DFT results

Ca$_2$MgSe$_3$ [P$\bar{3}$m1] (fixed Ca$_2$MgS$_3$ cell) was studied in GW (G₀W₀@LDA), where its computed E$_{gap}$ equals 3.08 eV. In the lab, unstrained InGaS3 (P61) shows a band gap of 2.73 eV (imaging spectroscopic ellipsometry). Within PBE0-1/3, InGaS3 [Cmc21] (-3% uniaxial strain along [100]) is found to have a computed E$_{gap}$ of 4.19 eV.